Calculated properties

## Bi3Se4 in R-3m, No. 166
rev-vdW-DF2 results
formation energy: -0.32 eV per atom
expt.: formation enthalpy -0.3028 eV/atom (powder, 298 K, EMF of concentration cells)

## (11-20) VTi3C2Sb2 surface in P3m1, No. 156, 8.0 Å thick film
TM results
work function: 4.12 eV

## epsilon-indium monoselenide in P-6m2, No. 187, point defect Bi_Se (site 1 of 2), sublattice concentration 1/16
rev-vdW-DF2 results
remark: doubtful
net spin moment of the cell: 0.256 μB
largest spin moment on one atom: 0.020 μB

## Ag2PdSn in P-6m2
HSE06 results
calculated band gap: 0.00 eV